First-principles data

With HSE06 hybrid DFT, we obtain for Cs2HfF4Br2 in C2/m (+3% biaxial strain in the (001) plane) a calculated band gap of 6.2 eV.

With vdW-DF-cx, we obtain for Sr2MgNbO6 in C2/m (+1.5% biaxial strain in the (001) plane) a calculated band gap of 0.0 eV.

When unstrained Lu2S3 (corundum, R-3c) is measured, the band gap is 3.18 eV. With HSE06+D3(BJ), we obtain for Lu$_2$S$_3$ in Pnma (in the unit cell of Sb$_2$S$_3$) a calculated band gap of 2.5 eV.

Calculations on 2H-GeC with GW (G₀W₀@PBE) yield a calculated band gap of 3.1 eV.

With r2SCAN meta-GGA, we obtain for TiGeO$_4$ in I$\bar{4}$ a calculated band gap of 4.6 eV.

Calculations on ordered Sr$_{0.5}$Ca$_{0.5}$O in P$\bar{3}$m1 with MGGAC yield a calculated band gap of 3.7 eV.

Calculations on Ca$_2$BiInS$_5$ in Cmc2$_1$ (under 2 GPa) with HSE12 yield a calculated band gap of 2.7 eV.

In the lab, GaTe0.5Se0.5 (alloy, monoclinic, C2/m) shows a band gap of 1.8 eV (nanostructure, photoluminescence). With HSE06 hybrid DFT, we obtain for ordered GaTe$_{0.5}$Se$_{0.5}$ in Ima2 a calculated band gap of 0.5 eV.

With DFT (PBEsol), we obtain for Ir2NiCu5 in C2/m a calculated band gap of 0.0 eV.

Calculations on CaBi$_2$S$_4$ in R$\bar{3}$m with vdW-DF-cx yield a calculated band gap of 1.2 eV.

With HSE06 hybrid DFT, we obtain for ordered Mg$_{0.2}$Hg$_{0.4}$Zn$_{0.4}$Te in R3m (ordering with R3m symmetry, 43% of pairs unlike) a calculated band gap of 1.1 eV.

With B3LYP, we obtain for CdHgZn$_4$Se$_6$ in P3m1 a calculated band gap of 1.3 eV.

With DFT-LDA, we obtain for C$_6$H$_{10}$INO$_2$ in P$\bar{1}$ (under 8 GPa) a calculated band gap of 3.6 eV.

With HSE12, we obtain for Co$_3$NiAl$_4$ in P3m1 a calculated band gap of 0.0 eV.

Calculations on Ga$_7$P$_6$Sb in Cm with HSE06 hybrid DFT yield a calculated band gap of 1.6 eV.

With HSE06 hybrid DFT, we obtain for PbLa$_2$O$_4$ in Fd$\bar{3}$m a calculated band gap of 3.8 eV.

With HSE06 hybrid DFT, we obtain for CuPN$_2$ in I$\bar{4}$2d a calculated band gap of 3.4 eV.

Calculations on LiAgAl$_2$Sn$_2$Se$_8$ in Imm2 (+1.5% strain along [001], no Poisson relaxation) with HSE12s yield a calculated band gap of 0.8 eV.

Calculations on NaIF in I4/mmm with B1WC yield a calculated band gap of 1.2 eV.

With SCAN0, we obtain for ordered Cu$_2$Cd$_{0.5}$Hg$_{0.5}$SnTe$_4$ in Amm2 (under 2 GPa) a calculated band gap of 1.1 eV.

With HISS, we obtain for CF$_4$ in C2/c (under 4 GPa) a calculated band gap of 14.2 eV.

Calculations on TiVO$_4$ in I4$_1$md (+2% strain along [100], no Poisson relaxation) with AM05 yield a calculated band gap of 0.0 eV.

With HSE06 hybrid DFT, we obtain for Pb$_2$VO$_4$ in I4/mmm (in the unit cell of Ba$_2$VO$_4$) (remark: doubtful) a calculated band gap of 1.9 eV.

Calculations on C$_3$Ge$_3$Si$_2$ in R3m with vdW-DF yield a calculated band gap of 0.0 eV.